crystal & symmetry & case & theory & remark & result & measured \\
\hline
CsCaBr3 & Cmcm & Tl substituting for Cs, 1 in 6 & r²SCAN & - & lattice constant a 4.325 angstrom; unit-cell parameter b 14.82 angstrom; cell length c 11.17 angstrom; ⟨d$_{NN}$⟩ (dopant site, 8-fold coordination) 3.599 angstrom; change in average atomic volume -1.119 % & - \\
Al$_6$PAs$_5$ & C222 & - & HSE06 & - & lattice constant a 5.647 angstrom; unit-cell parameter b 16.94 angstrom; cell length c 5.647 angstrom & - \\
IrSbP & P21/c & - & r²SCAN & - & lattice constant a 6.246 angstrom; unit-cell parameter b 6.193 angstrom; cell length c 6.267 angstrom; theoretical density 10.22 g cm⁻³; avg. NN distance r$_{NN}$ 2.423 angstrom; angle β between the conventional lattice vectors a and c 112.4 ° & - \\
Pd2UGe2 & I4/mmm & - & PBEsol & not the ground state & lattice constant a 4.097 angstrom; cell length c 10.46 angstrom; theoretical density 11.28 g cm⁻³; avg. NN distance r$_{NN}$ 2.579 angstrom; minimum nearest-neighbour distance 2.389 angstrom & a = 4.2, c = 10.23 Å (ThCr2Si2 type) \\
La$_4$AsTe$_3$ & Cmmm & - & r²SCAN & - & lattice constant a 9.165 angstrom; unit-cell parameter b 12.85 angstrom; cell length c 4.508 angstrom & - \\
Ti$_3$MoRh$_2$ & P4/mmm & - & r²SCAN & - & lattice constant a 3.118 angstrom; cell length c 9.279 angstrom; theoretical density 8.197 g cm⁻³; avg. NN distance r$_{NN}$ 2.664 angstrom; minimum nearest-neighbour distance 2.655 angstrom & - \\
PdF3 & P321 & Au substituting for Pd (site 1 of 2), 1 in 9 & r²SCAN & - & lattice constant a 5.478 angstrom; cell length c 7.103 angstrom; ⟨d$_{NN}$⟩ (dopant site, 6-fold coordination) 2.143 angstrom; change in average atomic volume 0.373 % & - \\
In$_3$AlO$_6$ & P$\bar{6}$m2 & substitutional Se on the O site (next to 4 In), 1 out of 18 & r²SCAN & - & lattice constant a 3.330 angstrom; cell length c 13.56 angstrom; ⟨d$_{NN}$⟩ (dopant site, 4-fold coordination) 2.715 angstrom; change in average atomic volume 6.724 % & - \\
Rb$_2$Se$_5$ & C2/m & - & HSE06 & - & lattice constant a 11.14 angstrom; unit-cell parameter b 8.624 angstrom; cell length c 5.179 angstrom; theoretical density 4.154 g cm⁻³; avg. NN distance r$_{NN}$ 2.724 angstrom; angle β between the conventional lattice vectors a and c 114.6 ° & - \\
L12 VRh$_3$ & - & - & r²SCAN & - & lattice constant a 3.779 angstrom; theoretical density 11.07 g cm⁻³; avg. NN distance r$_{NN}$ 2.672 angstrom; mean V–neighbor distance (12 nearest neighbors) 2.672 angstrom & a = 3.795 Å (diffraction) \\
wurtzite GaAs & P6$_3$mc & substitutional Pt on the Ga site, doped with 6.25% platinum & r²SCAN & - & lattice constant a 3.972 angstrom; cell length c 6.639 angstrom; ⟨d$_{NN}$⟩ (dopant site, 4-fold coordination) 2.419 angstrom; change in average atomic volume -0.170 % & - \\
Ca3Sn2O7 & Cmc21 & - & HSE06 & - & lattice constant a 19.68 angstrom; unit-cell parameter b 5.568 angstrom; cell length c 5.722 angstrom & - \\
Re$_2$SSe$_3$ & P$\bar{1}$ & substitutional P on the Se site (site 2 of 3), 1 out of 18 & r²SCAN+D3(BJ) & - & lattice constant a 6.559 angstrom; unit-cell parameter b 6.602 angstrom; cell length c 6.708 angstrom; ⟨d$_{NN}$⟩ (dopant site, 3-fold coordination) 2.435 angstrom; change in average atomic volume -0.082 % & - \\
SnSi$_7$C$_8$ & Pmm2 & substitutional Ge on the Si site (site 5 of 5), doped with 3.57% germanium & HSE06 & - & lattice constant a 3.136 angstrom; unit-cell parameter b 6.283 angstrom; cell length c 8.891 angstrom; ⟨d$_{NN}$⟩ (dopant site, 4-fold coordination) 1.977 angstrom; change in average atomic volume 0.429 % & - \\
RhPd$_3$As$_8$ & R$\bar{3}$ & - & r²SCAN & - & lattice constant a 8.474 angstrom; cell length c 10.45 angstrom; theoretical density 7.829 g cm⁻³; avg. NN distance r$_{NN}$ 2.443 angstrom; minimum nearest-neighbour distance 2.417 angstrom & - \\
ScTi$_3$ & Pmmn & - & r²SCAN & - & lattice constant a 4.707 angstrom; unit-cell parameter b 6.059 angstrom; cell length c 5.285 angstrom; theoretical density 4.154 g cm⁻³; avg. NN distance r$_{NN}$ 2.913 angstrom; minimum nearest-neighbour distance 2.887 angstrom & - \\
Ca$_3$Zn & Cmcm & substitutional Hf on the Ca site (6-fold site), 1 out of 18 & PBEsol & - & lattice constant a 3.995 angstrom; unit-cell parameter b 12.74 angstrom; cell length c 9.828 angstrom; ⟨d$_{NN}$⟩ (dopant site, 2-fold coordination) 2.737 angstrom; change in average atomic volume -4.242 % & - \\
ScZrRuGa & P4mm & substitutional Cd on the Sc site, 1 out of 8 & r²SCAN & - & lattice constant a 3.273 angstrom; cell length c 6.638 angstrom; ⟨d$_{NN}$⟩ (dopant site, 14-fold coordination) 3.026 angstrom; change in average atomic volume -0.047 % & - \\
tetragonal Pt$_3$Al & P4/mbm & substitutional Zn on the Al site, doped with 12.5% zinc & r²SCAN & - & lattice constant a 5.469 angstrom; cell length c 7.890 angstrom; ⟨d$_{NN}$⟩ (dopant site, 10-fold coordination) 2.697 angstrom; change in average atomic volume 0.021 % & - \\
MoTaS$_4$ & P$\bar{6}$m2 & substitutional As on the S site (next to 3 Mo), 1 out of 16 & r²SCAN+rVV10 & - & lattice constant a 3.271 angstrom; cell length c 12.24 angstrom; ⟨d$_{NN}$⟩ (dopant site, 3-fold coordination) 2.539 angstrom; change in average atomic volume 0.338 % & - \\
TiRhAl$_5$ & P4/mmm & substitutional Ni on the Rh site, 1 out of 4 & r²SCAN & - & lattice constant a 4.106 angstrom; cell length c 6.558 angstrom; ⟨d$_{NN}$⟩ (dopant site, 8-fold coordination) 2.434 angstrom; change in average atomic volume -1.135 % & - \\
CaTl$_2$HgF$_6$ & P1 & - & HSE06 & - & lattice constant a 6.358 angstrom; unit-cell parameter b 6.331 angstrom; cell length c 6.344 angstrom & - \\
Mn2Fe3Pd3Ni2 & P4mm & Pt substituting for Ni (next to 4 Fe, 4 Mn and 4 Ni), 25% Pt & PBEsol & not the ground state & lattice constant a 2.689 angstrom; cell length c 17.89 angstrom; ⟨d$_{NN}$⟩ (dopant site, 12-fold coordination) 2.624 angstrom; change in average atomic volume 2.117 % & - \\
In$_3$GaP$_2$As$_2$ & P$\bar{4}$m2 & substitutional Zn on the In site (site 3 of 3), 1 out of 12 & r²SCAN & - & lattice constant a 4.124 angstrom; cell length c 23.70 angstrom; ⟨d$_{NN}$⟩ (dopant site, 4-fold coordination) 2.424 angstrom; change in average atomic volume -1.642 % & - \\
CsAgCl$_2$ & P4/nmm & - & r²SCAN & - & lattice constant a 5.062 angstrom; cell length c 9.858 angstrom & - \\
In$_4$Ga$_3$N$_7$ & Cm & - & r²SCAN & - & lattice constant a 5.853 angstrom; unit-cell parameter b 3.380 angstrom; cell length c 19.58 angstrom & - \\
MnSb$_4$Se$_7$ & C2/m & - & r²SCAN & not the ground state & lattice constant a 13.38 angstrom; unit-cell parameter b 4.031 angstrom; cell length c 12.73 angstrom & - \\
Sc$_4$C$_3$ & I$\bar{4}$3d & substitutional Se on the C site, 1 out of 12 & r²SCAN & - & lattice constant a 7.307 angstrom; ⟨d$_{NN}$⟩ (dopant site, 4-fold coordination) 2.545 angstrom; change in average atomic volume 4.284 % & - \\
TiRu$_3$RhAl$_3$ & P4mm & - & r²SCAN & - & lattice constant a 3.015 angstrom; cell length c 11.96 angstrom; theoretical density 8.170 g cm⁻³; avg. NN distance r$_{NN}$ 2.576 angstrom; minimum nearest-neighbour distance 2.552 angstrom & - \\
Nb$_4$SnC$_2$P & P$\bar{6}$m2 & substitutional Bi on the Sn site, 1 out of 4 & r²SCAN & - & lattice constant a 3.291 angstrom; cell length c 12.72 angstrom; ⟨d$_{NN}$⟩ (dopant site, 12-fold coordination) 3.162 angstrom; change in average atomic volume 0.784 % & - \\
Sn$_5$Ge$_3$Si$_4$ & P3m1 & substitutional O on the Ge site (next to 3 Ge and 1 Sn), 1 out of 9 & r²SCAN & - & lattice constant a 4.215 angstrom; cell length c 20.73 angstrom; ⟨d$_{NN}$⟩ (dopant site, 4-fold coordination) 2.619 angstrom; change in average atomic volume -0.441 % & - \\
Hf$_3$N$_4$ & C2/m & - & r²SCAN & - & lattice constant a 10.58 angstrom; unit-cell parameter b 3.201 angstrom; cell length c 5.631 angstrom & - \\